Simulation summary

| crystal | space group | system | functional | remark | result | measured |
|---|---|---|---|---|---|---|
| LiLa<sub>2</sub>TaO<sub>6</sub> | R-3 | (11-20) slab, t<sub>film</sub> = 8.5 Å | MACE-MPA-0 (machine-learned potential) | doubtful: the cells may differ in a second way, such as a distortion that only some of them made, so their differences needn't come from the stated change | surface energy per unit area 0.76 J m⁻² | - |
| V<sub>2</sub>MoMn | F-43m | (110) slab, t<sub>film</sub> = 10.4 Å | N12 | - | E<sub>vac</sub> − E<sub>F</sub> 4.29 eV | - |
| Pt<sub>2</sub>NiAgCu<sub>8</sub> | P2/m | neutral Cu<sub>Pt</sub> center, periodic cell with 24 atoms | BEEF-vdW | - | electronic density of states near the Fermi level (within about 0.4 eV) 0.458 states/eV per atom | - |
| BaPtGa<sub>3</sub> | I4mm | neutral V<sub>Pt</sub> center, 25-atom cell, μ<sub>i</sub> = μ<sub>i</sub>(pure element) | PET-OMat-S (machine-learned potential) | - | formation energy E<sub>f</sub> 2.09 eV | - |
| CaBi<sub>2</sub>O<sub>4</sub> | Fdd2 | (010) slab, t<sub>film</sub> = 11.9 Å | DFT (PBEsol) | - | average nearest-neighbor distance 2.155 angstrom; film thickness t from the outermost nuclear positions 9.959 angstrom; shortest interatomic contact 2.101 angstrom | - |
| Sc<sub>2</sub>InN | P6<sub>3</sub>/mmc | (10-10) slab, t<sub>film</sub> = 11.2 Å | hybrid DFT (HSE06) | doubtful: it includes the strain energy of another functional's geometry | surface energy per unit area 1.77 J m⁻² | - |
| scheelite scandium vanadate | - | neutral Vac<sub>O</sub> center, periodic cell with 24 atoms | DFT (PBEsol) | - | theoretical maximum gap around the Fermi energy 1.726 eV; theoretical E<sub>LUMO</sub> − E<sub>HOMO</sub> 0.000 eV | undoped ScVO4 (I41/amd): optical gap = 3.49 eV (77 K, lowest band of the luminescence excitation spectrum) |
| MgH<sub>4</sub>O<sub>2</sub>I<sub>2</sub> | C2/m | S<sub>I</sub> center, on 1 of 6 sublattice sites | DFT (r2SCAN) | - | theoretical maximum gap around the Fermi energy 3.401 eV; theoretical E<sub>LUMO</sub> − E<sub>HOMO</sub> 0.818 eV | - |